r2SCAN meta-GGA run on Mn2FeGa (F-43m) (remark: doubtful) finished: bulk modulus K = 79 GPa
DFT-LDA run on As1 Lu1 O3 (R3m, no. 160) finished: bulk modulus K = 86 GPa
r2SCAN meta-GGA run on N1 Nb1 (I41md, no. 109) finished: bulk modulus K = 332 GPa [expt.: N1 Nb1 (hexagonal epsilon-N1 Nb1, P63/mmc): bulk modulus = 373.3 GPa (ceramic, 300 K, ultrasonic interferometry)]
r²SCAN+rVV10 run on Hf4TiSSe9 (P3m1) finished: bulk modulus K = 36 GPa
BEEF-vdW run on O2 Se1 (P42/mnm, no. 136) finished: bulk modulus K = 145 GPa
GGA-PBEsol run on Li2RaTiSe4 (I-42m) finished: bulk modulus K = 35 GPa
PET-OMat-S (machine-learned potential) run on Cs1 Sc1 Se2 (R-3m, no. 166) finished: bulk modulus K = 38 GPa
GGA-PBEsol run on Br1 La1 O2 Pb1 (I4mm, no. 107) finished: bulk modulus K = 35 GPa